First-principles data

Tl2TeS8 (space group P-1, no. 2) by r²SCAN+rVV10 → mean atomic volume 28.3 Å3/atom
Co5RhIr4 (space group P-1) by DFT (r2SCAN) → mean atomic volume 12.6 Å3/atom
LuPO4 (space group I41/a, no. 88) by DFT (r2SCAN) → mean atomic volume 10.4 Å3/atom [expt.: LuPO4 (I41/amd): volume = 11.40 Å³/atom (diffraction)]
Ta2NbW (space group P4/mmm, no. 123) by DFT (r2SCAN) → mean atomic volume 17.4 Å3/atom
Sc3MnPd12 (space group P4/mmm, no. 123) by DFT (r2SCAN) → mean atomic volume 15.5 Å3/atom
Ba2Ru4Ge3As (space group Amm2, no. 38) by DFT (r2SCAN) → mean atomic volume 21.2 Å3/atom
EuTi(PO4)2 (space group C2, no. 5) by DFT (r2SCAN) → mean atomic volume 12.6 Å3/atom
Co4Rh (space group I4/m, no. 87) by DFT (r2SCAN) → mean atomic volume 11.6 Å3/atom
Sc3Mg12Zr (space group P4/mmm) by DFT (r2SCAN) → mean atomic volume 22.6 Å3/atom
LiPdF3 (space group Immm, no. 71) by DFT (r2SCAN) → mean atomic volume 12.3 Å3/atom
SmCu4Al8 (space group I4/mmm, no. 139) by DFT (r2SCAN) → mean atomic volume 15.1 Å3/atom
KTlHgF6 (space group P312, no. 149) by DFT (r2SCAN) → mean atomic volume 18.6 Å3/atom
Ra2LaIrO6 (space group Fm-3m, no. 225) by DFT (r2SCAN) → mean atomic volume 16.2 Å3/atom
Ba3CaAl8 (space group R3m, no. 160) by DFT (r2SCAN) → mean atomic volume 24.6 Å3/atom
Zr3Pd4P4 (space group Pm, no. 6) by DFT (r2SCAN) → mean atomic volume 16.9 Å3/atom
Sr3Pm2PuN6 (space group C2/m, no. 12) by DFT (r2SCAN) → mean atomic volume 16.9 Å3/atom
NaInGa2Cl8 (space group P-3, no. 147) by r²SCAN+rVV10 → mean atomic volume 26.4 Å3/atom
Y2Sc3S4 (space group P-3m1, no. 164) by DFT (r2SCAN) → mean atomic volume 20.4 Å3/atom
Li4FePo3O12 (space group P2, no. 3) by DFT (r2SCAN) → mean atomic volume 11.9 Å3/atom
SrCa3IrO6 (space group C2, no. 5) by DFT (r2SCAN) → mean atomic volume 13.3 Å3/atom
RbK2YbV2O8 (space group P-3m1) by DFT (r2SCAN) → mean atomic volume 16.4 Å3/atom
ZnMnZrS4 (space group Imma) by DFT (r2SCAN) → mean atomic volume 20.4 Å3/atom
Cs2TeSe4 (space group C2/m) by r²SCAN+rVV10 → mean atomic volume 35.1 Å3/atom
Mg3CrH8 (space group P212121, no. 19) by DFT (r2SCAN) → mean atomic volume 8.0 Å3/atom
Y2IrSi3 (space group Fmmm, no. 69) by DFT (r2SCAN) → mean atomic volume 19.4 Å3/atom
Fe2TiO4 (space group P21, no. 4) by r²SCAN+U → mean atomic volume 10.7 Å3/atom [expt.: Fe2TiO4 (Fd-3m): volume = 11.14 Å³/atom (diffraction)]
Rb2NaTmCl6 (space group Fm-3m, no. 225) by r²SCAN+rVV10 → mean atomic volume 28.6 Å3/atom [expt.: Rb2NaTmCl6 (P4/nbm): volume = 29.38 Å³/atom (diffraction)]
ScNbGa (space group P4/nmm) by DFT (r2SCAN) → mean atomic volume 19.4 Å3/atom
PuRhP (space group P63/mmc, no. 194) by DFT (r2SCAN) → mean atomic volume 18.6 Å3/atom
RbAuPuSe3 (space group Cmcm) by r²SCAN+rVV10 → mean atomic volume 27.9 Å3/atom
Co2ZnAl (space group P4/mmm) by DFT (r2SCAN) → mean atomic volume 11.6 Å3/atom
La5AgAu4 (space group P4/mmm, no. 123) by DFT (r2SCAN) → mean atomic volume 27.1 Å3/atom